At the LDA level, CuZnH3 [Pm-3m] shows a calculated electronic band gap of 0.00 eV. At the MACE-MPA-0 (machine-learned potential) level, TiSnSi2O8 [Pm] (remark: without LO-TO splitting) shows a maximum zone-center phonon frequency (no LO-TO splitting) of 863 cm⁻¹. At the r2SCAN level, Ti4IrCu3 [P4/mmm] (remark: doubtful: it includes the strain energy of another functional's geometry) shows an E_form of -0.30 eV/atom. According to PBE, Cs3NbO8 [I-42m] has a calculated lowest direct band-gap energy E_dir of 3.005 eV. According to GW (G0W0@PBE), Janus SnSSe [P3m1] (-2.4% biaxial strain in the (0001) plane) has a calculated lowest direct band-gap energy E_dir of 2.036 eV. At the SevenNet-l3i5 (machine-learned potential) level, BiNbO4 (bismuth orthoniobate) [I-4m2] (at 5 GPa) shows a mean atomic volume of 15.8 A^3/atom. Experimentally, BiNbO4 (P-1) at ambient pressure has a volume of 13.55 Å³/atom (diffraction). According to MACE-MPA-0 (machine-learned potential), Pb2ZrHfO6 [P4mm] has a lowest Γ-point phonon frequency excluding acoustic modes (imaginary reported as negative) of -58.51 cm⁻¹. At the EAM (force field) level, Fe2Co2PtNi3 [Pmm2] shows a B_0 of 174 GPa. At the PET-OMat-S+D3(BJ) (machine-learned potential) level, Al3SbAs2 [P3m1] shows a mean atomic volume of 24.8 A^3/atom. At the PBEsol level, MnFeCoNi9 [Amm2] shows a density of states N(E) averaged over approximately E_F ± 0.4 eV of 1.099 states/eV per atom, a spin polarization around the Fermi energy of -48.36 % and a highest spin magnetic moment among all atomic sites of 3.217 Bohr magnetons. According to SevenNet-0 (machine-learned potential), Si2GeSn [Pmma] (+0.8% uniaxial strain along [100]) has a mean atomic volume of 24.4 A^3/atom. According to PBE, Sr2AsH [P4/mmm] (-3% biaxial strain in the (001) plane) has a cell parameter a of 4.943 Å, a c lattice constant of 4.143 Å, a density of 4.120 g/cm3, a ⟨d_NN⟩ of 2.660 Å, a shortest As–neighbor distance in the first coordination shell of 3.225 Å and a maximum distance from As to its first-shell neighbors of 3.225 Å.